According to r2SCAN+rVV10, BiGaS3 (space group Ama2) (remark: without LO-TO splitting) has a highest zone-center phonon frequency of 376 cm⁻¹.
At the r2SCAN+rVV10 level, SnBrCl (space group Pnma) (remark: without LO-TO splitting) shows a highest zone-center phonon frequency of 222 cm⁻¹.
According to DFT-r2SCAN, orthorhombic lithium orthothiostannate (remark: without LO-TO splitting) has a highest zone-center phonon frequency of 469 cm⁻¹.
According to DFT-r2SCAN, Co3Ni (space group P63/mmc) (remark: without LO-TO splitting) has a highest zone-center phonon frequency of 296 cm⁻¹.
According to PBEsol+U, the rubidium europium oxide RbEuO2 (space group R-3m, rhombohedral) (remark: without LO-TO splitting) has a highest zone-center phonon frequency of 447 cm⁻¹.
At the r2SCAN+U level, CaCr2(PO4)2 (space group P-1, triclinic) (remark: without LO-TO splitting) shows a highest zone-center phonon frequency of 1185 cm⁻¹.
In the lab, SrTiO3 (Pm-3m) shows a highest zone-centre phonon of 546 cm⁻¹ (cubic perovskite, earlier experimental reports). At the DFT-r2SCAN level, cubic SrTiO3 (space group Pm-3m) (remark: has imaginary modes; without LO-TO splitting) shows a highest zone-center phonon frequency of 536 cm⁻¹.
At the DFT-r2SCAN level, BaSrSiO4 (space group P212121, orthorhombic) (remark: without LO-TO splitting) shows a highest zone-center phonon frequency of 950 cm⁻¹.
At the r2SCAN+rVV10 level, the indium tantalum chloride In2Ta3Cl9 (space group C2/m, monoclinic) (remark: without LO-TO splitting) shows a highest zone-center phonon frequency of 338 cm⁻¹.
According to r2SCAN+rVV10, BiSb2Te3 (space group P-3m1, trigonal) (remark: without LO-TO splitting) has a highest zone-center phonon frequency of 176 cm⁻¹.
According to DFT-r2SCAN, Ag2HPO4 (space group P3112) (remark: has imaginary modes; without LO-TO splitting) has a highest zone-center phonon frequency of 1354 cm⁻¹.
In the lab, WSe2 (P63/mmc) shows a highest zone-centre phonon of 310 cm⁻¹ (resonant Raman scattering). At the r2SCAN+rVV10 level, WSe2 (space group P-6m2) (remark: without LO-TO splitting) shows a highest zone-center phonon frequency of 311 cm⁻¹.
At the DFT-r2SCAN level, MgAlO(AsO4) (space group C2/c, monoclinic) (remark: has imaginary modes; without LO-TO splitting) shows a highest zone-center phonon frequency of 914 cm⁻¹.
According to DFT-r2SCAN, Ca2Ag2IrO6 (space group C2/m) (remark: without LO-TO splitting) has a highest zone-center phonon frequency of 683 cm⁻¹.
At the DFT-r2SCAN level, Dy4B6O15 (space group C2/c) (remark: without LO-TO splitting) shows a highest zone-center phonon frequency of 1203 cm⁻¹.
At the r2SCAN+rVV10 level, protactinium tetrabromide (space group I41/amd, tetragonal) (remark: has imaginary modes; without LO-TO splitting) shows a highest zone-center phonon frequency of 203 cm⁻¹.
At the DFT-r2SCAN level, the rubidium sodium holmium fluoride Rb2NaHoF6 (space group I4/m, tetragonal) (remark: without LO-TO splitting) shows a highest zone-center phonon frequency of 506 cm⁻¹.
According to DFT-r2SCAN, ZnGeAsP (space group I212121, orthorhombic) (remark: without LO-TO splitting) has a highest zone-center phonon frequency of 361 cm⁻¹.
According to DFT-r2SCAN, GaPO3Se (space group P1, triclinic) (remark: without LO-TO splitting) has a highest zone-center phonon frequency of 1058 cm⁻¹.
At the DFT-r2SCAN level, gamma0-lithium magnesium orthosilicate (remark: without LO-TO splitting) shows a highest zone-center phonon frequency of 1034 cm⁻¹.
At the DFT-r2SCAN level, CaF2-type nickel disilicide (remark: without LO-TO splitting) shows a highest zone-center phonon frequency of 338 cm⁻¹.
At the DFT-r2SCAN level, potassium fluorohafnate (space group C2/c, monoclinic) (remark: without LO-TO splitting) shows a highest zone-center phonon frequency of 549 cm⁻¹.
According to r2SCAN+rVV10, the calcium magnesium copper antimonide Ca3Mg2Cu2Sb4 (space group P-3m1, trigonal) (remark: without LO-TO splitting) has a highest zone-center phonon frequency of 269 cm⁻¹.
According to DFT-r2SCAN, the molybdenum arsenide Mo5As4 (space group I4/m, tetragonal) (remark: without LO-TO splitting) has a highest zone-center phonon frequency of 323 cm⁻¹.
At the r2SCAN+U level, FePO4 (space group Pna21) (remark: without LO-TO splitting) shows a highest zone-center phonon frequency of 1182 cm⁻¹.
At the DFT-r2SCAN level, RbK2OsO4 (space group I-4m2) (remark: has imaginary modes; without LO-TO splitting) shows a highest zone-center phonon frequency of 858 cm⁻¹.
According to r2SCAN+rVV10, Sb2TeS2 (space group R-3m) (remark: has imaginary modes; without LO-TO splitting) has a highest zone-center phonon frequency of 261 cm⁻¹.
At the r2SCAN+U level, NiTi2(PO4)3 (space group R-3c, rhombohedral) (remark: has imaginary modes; without LO-TO splitting) shows a highest zone-center phonon frequency of 1080 cm⁻¹.
According to DFT-r2SCAN, the barium calcium titanium oxide BaCa2Ti2O7 (space group I4/mmm, tetragonal) (remark: has imaginary modes; without LO-TO splitting) has a highest zone-center phonon frequency of 703 cm⁻¹.
At the DFT-r2SCAN level, Ba2RuOF6 (space group Cc, monoclinic) (remark: without LO-TO splitting) shows a highest zone-center phonon frequency of 809 cm⁻¹.
According to DFT-r2SCAN, BaAlGeF (space group P4/nmm, tetragonal) (remark: without LO-TO splitting) has a highest zone-center phonon frequency of 334 cm⁻¹.
At the DFT-r2SCAN level, Cu2GaBS4 (space group I-4, tetragonal) (remark: without LO-TO splitting) shows a highest zone-center phonon frequency of 599 cm⁻¹.